- MgO₄ScY [Cmc2₁, #36]: GGA-PBE density 4.54 g/cm³, energy above competing phases 62 meV/atom, cohesive energy 6.44 eV/atom
- K₃TaTe₄ [P4̄2₁c, #114]: GGA-PBE density 4.10 g/cm³, energy above competing phases -50 meV/atom, cohesive energy 3.34 eV/atom
- MoNbTi₂ [F4̄3m, #216]: GGA-PBE largest atomic moment 0.43 μB, magnetisation 0.17 T, size of the spin polarisation at Fermi level 5 %, lead of parallel spins over the best other order 2 meV per magnetic atom
- chalcopyrite AgAlTe₂: GGA-PBE density 5.15 g/cm³, energy above competing phases -52 meV/atom, cohesive energy 3.06 eV/atom
- CrPtSb [F4̄3m, #216]: GGA-PBE net moment 1.06 μB/atom
- Rb₂S₃TeZn₃ [Cc, #9]: r2SCAN+rVV10 energy of formation -1.05 eV/atom
- BaSrCaWO6 [Cm]: r²SCAN density 6.29 g/cm³, energy above competing phases 13 meV/atom, cohesive energy 6.14 eV/atom
- Cl₁₄Pd₅ [P1̄, #2]: r2SCAN+rVV10 calculated band gap 0.92 eV
- B₂Cu₂S₃ [C2/m, #12]: GGA-PBE energy of formation -0.21 eV/atom
- rock-salt ClCu: HSE06 calculated band gap 2.39 eV; vs experimental value: ClCu (γ, cubic): band gap 3.4 eV (direct, at low temperature)
- LuMg₃ [C2/m, #12], without spin polarization: r²SCAN density 4.26 g/cm³, cohesive energy 2.39 eV/atom, states at Fermi level 0.663 per eV per atom
- F₆FeMg [P4₂nm, #102]: r2SCAN+U calculated band gap 0.76 eV
- HfZrO4 [I41/a]: GGA-PBE energy of formation -3.39 eV/atom
- Li5Zr4N7 [R3m]: r²SCAN volume 11.0 Å³/atom
- CsAlCl4 [Pnma], temperature: 300: PET-MAD, anharmonic (SCPH), static frequency at 300 K (on a structure that the potential relaxed and DFT didn't) static frequency of the lowest optical mode at Γ at 300 K by SCPH in a learned potential 19 cm⁻¹
- FeO₃Sr [R3̄m, #166]: r²SCAN net moment 0.60 μB/atom; vs experimental value: FeO3Sr (Pm-3m): saturation moment per atom 0.7 μB (in a saturating field, 4 K, pulsed-field magnetization along [111])